DFT results

| crystal | symmetry | system | observed | theory | remark | result |
|---|---|---|---|---|---|---|
| stannite copper cadmium germanium selenide | I-42m, no. 121 | - | optical gap 1.2 eV (taken as a direct gap, at 300 K, from a Tauc plot of absorption, on a single crystal) | HSE06 | - | theoretical smallest direct gap 0.85 eV |
| Lu12MnTa3O28 | C2, no. 5 | - | - | r2SCAN | - | formation energy -3.54 eV/atom |
| HgCd2 | I4/mmm, no. 139 | - | - | r2SCAN+rVV10 | - | magnetic moment per atom 0.00 μB/atom |
| Sr7CuTi6Ir2O24 | Cm, no. 8 | - | - | r2SCAN | the magnetic order is undecided | maximum local magnetic moment 0.56 μ_B; Js 0.07 T; absolute value of the spin polarization at EF 91 %; E(lowest non-FM order) − E(FM) -1 meV per magnetic atom |
| Zr3Ir5Be2 | P4/mbm, no. 127 | (001) surface plane, slab: large | - | RPBE | - | energy of hydrogen adsorption with the revised Perdew–Burke–Ernzerhof (RPBE) functional -0.749 eV |
| ordered CuIn0.5Al0.5Se2 | I-4, no. 82 | - | - | HSE06 | - | theoretical energy gap 1.51 eV |
| ZrVC2 | R-3m, no. 166 | - | - | r2SCAN | - | shear modulus 188 GPa; Young's modulus E 456 GPa |
| K2Cd2O3 | P21/c, no. 14 | - | volume 18.24 Å³/atom (diffraction) | r2SCAN | - | volume 18.2 Å^3/atom |